Compound	Symmetry	Theory	Remark	net spin moment [μB/atom]	measured
ThMn2Si2	I4/mmm	r²SCAN	-	0.0	-
Ba3CdTa2O9	P-3m1	r²SCAN	-	0.0	-
Li2FeCrO4	P2/c, No. 13	PBE	-	0.0	-
CrVO4	Pna21	r²SCAN+U	-	0.5	-
Re3SbS3	R-3, No. 148	r²SCAN	-	0.0	-
CoRe2O8	P-3m1	r²SCAN+U	the magnetic order is undecided	0.3	saturation moment per atom 0.1818 μB (powder, 2 K, VSM M-H curve to 9 T)
RbEuAu3	Imm2, No. 44	r²SCAN	-	1.5	-
MgSnN2	Pna21	r²SCANh	-	0.0	-
SrNiTeO6	P63, No. 173	r²SCAN+U	-	0.0	-
Cs3Fe4O8	P-4, No. 81	r²SCAN+U	-	0.1	-
AgHgTeI	Pmma, No. 51	HSE06+D3	-	0.0	-
half-Heusler MgAgSb	-	PBE	-	0.0	-
Pa3P4	I-43d, No. 220	r²SCAN	-	0.0	-
Sn	C2221, No. 20	r²SCAN	-	0.0	-
NbBr4	Cc, No. 9	r²SCAN+D4	-	0.0	-
KCu2VSe4	Pma2, No. 28	r²SCAN+rVV10	-	0.0	-
LiFe5O8	F-43m, No. 216	r²SCAN	-	1.1	Li0.5Fe2.5O4 (alloy, P4332): saturation moment per atom 0.371 μB
NdAu4Sb12	Im-3, No. 204	r²SCAN	4f moments left out	0.0	-
rhombohedral Al4C3	-	PBE	-	0.0	-
RuV(BO3)2	R-3, No. 148	r²SCAN+U	-	0.1	-
Na2LaIO6	P21, No. 4	PBE	-	0.0	-
Fr4Sn2S5	P-1	r²SCAN	-	0.0	-
WSb2O6	Fmm2, No. 42	optB86b-vdW	-	0.0	-
Mn2Fe8C	Pmma, No. 51	r²SCAN	-	2.4	-
Cs2LiInCl6	P-3m1, No. 164	r²SCAN+rVV10	-	0.0	-
hexagonal LaPO4	-	r²SCAN	-	0.0	-
NaReO3	P21/c	r²SCAN	the magnetic order is undecided	0.1	-
NaCrBr3	P21/c, No. 14	r²SCAN+rVV10	-	0.8	-
NiZr2N2	I4/mmm, No. 139	r²SCAN	the magnetic order is undecided	0.1	-
YAlN2	P4/nmm, No. 129	HSE06	-	0.0	-
NaW2O6	Cmcm, No. 63	r²SCAN+U	-	0.0	-
LiAgCrF6	C2/c, No. 15	r²SCAN+U	the magnetic order is undecided	0.2	-